Task: estimate the DFT (PBEsol) result for TaIrCoNi (I-4m2).
Answer: atomic volume 13.0 Å3/atom

Task: estimate the PBEsol+DMFT result for LaRu₂SiAs (I4mm, no. 107).
Answer: maximum dynamically screened moment of a d shell in the paramagnetic state 0.041 μB, max. d-shell μ_inst 1.449 μB and effective mass enhancement 1.079

Task: estimate the SevenNet-0 (machine-learned potential) result for double perovskite Sr₂AlNbO₆ (remark: without LO-TO splitting).
Answer: highest optical phonon frequency at Γ 821 1/cm

Q: What does r2SCAN meta-GGA give for Mo₆B₃C (Amm2, no. 38)?
A: The electronic DOS in a window of about ±0.2 eV centered on the Fermi energy is 0.476 states/eV per atom.

Task: estimate the MACE-MPA-0 (machine-learned potential) result for Mg₃ZnSi₂O₈ (Cm, no. 8) (+1% uniaxial strain along [001]) (remark: without LO-TO splitting).
Answer: highest optical phonon frequency at Γ 799 1/cm

Task: estimate the HISS result for Ba₂SnMnO₆ (Fm3̄m, no. 225) (remark: not the ground state).
Answer: atomic volume 12.6 Å3/atom

Task: estimate the r2SCAN meta-GGA result for Mn₂B (I4/mcm, no. 140) (at 8 GPa).
Answer: cell length a 4.986 Å, cell parameter along the c axis 4.039 Å, density ρ 7.984 g/cm^3, average nearest-neighbor distance 2.094 Å and average nearest-neighbor distance at the 15-coordinate Mn site 2.429 Å
In the lab, Mn2B (CuAl2 type, I4/mcm) at ambient pressure shows a = 5.148, c = 4.208 Å (X-ray diffraction) and a density of 7.2 g/cm³ (directly measured, not X-ray, direct density measurement).

Q: What does vdW-DF-cx give for BaCdO₂ (R3̄m, no. 166)?
A: The atomic volume is 16.6 Å3/atom.
In the lab, BaCdO2 (Pnma) shows a volume of 16.86 Å³/atom (diffraction).